LDA run on Bi1 Cl6 Cs1 Mg1 (#149), at 3 GPa finished: atomic volume = 27 A^3/atom
r²SCAN run on C1 N3 Nb3 Ti1 (#156) finished: atomic volume = 11 A^3/atom
PET-OMat-S (machine-learned potential) run on ordered Hg0.5Mg0.5S0.75Te0.25 (#99) finished: atomic volume = 23 A^3/atom
GGA-PBEsol run on Al3NiPt (P3m1) finished: atomic volume = 15 A^3/atom
GGA-PBEsol run on FeCdGe2As4 (I-4) finished: atomic volume = 23 A^3/atom
PET-OMAD-S (machine-learned potential) run on Ge6 Si1 Sn5 (#156), -2% biaxial strain in the (0001) plane finished: atomic volume = 27 A^3/atom
GGA-PBEsol run on Ag3 Ir3 Ru2 (#25) finished: atomic volume = 15 A^3/atom
rev-vdW-DF2 run on Hf2 S2 Se4 Sn1 (#156) finished: atomic volume = 24 A^3/atom
r²SCAN run on Cr3Mo5 (Im-3m) finished: atomic volume = 14 A^3/atom
PET-MAD-S 1.6 (machine-learned potential) run on Bi3 Ga1 Se2 Te4 (#44) finished: atomic volume = 30 A^3/atom
GGA-PBEsol run on Fe1 Pt5 (#12), -2% biaxial strain in the (100) plane finished: atomic volume = 14 A^3/atom
LDA run on Ni4BPb (P4/mmm) finished: atomic volume = 12 A^3/atom
GGA-PBEsol run on Ti3Si (Pmmn) finished: atomic volume = 15 A^3/atom
GGA-PBEsol run on N2 W1 Zr1 (#174), -2% biaxial strain in the (0001) plane finished: atomic volume = 11 A^3/atom
r²SCAN run on scheelite-type lutetium orthovanadate (#88), -1.2% biaxial strain in the (110) plane finished: atomic volume = 11 A^3/atom [expt.: unstrained LuVO4 (I41/amd): volume 12.80 Å³/atom (298 K, diffraction)]
mBEEF run on barium bismuthate (#221), at 16 GPa finished: atomic volume = 15 A^3/atom [expt.: BaBiO3 (C2/m) at ambient pressure: volume 16.51 Å³/atom (diffraction)]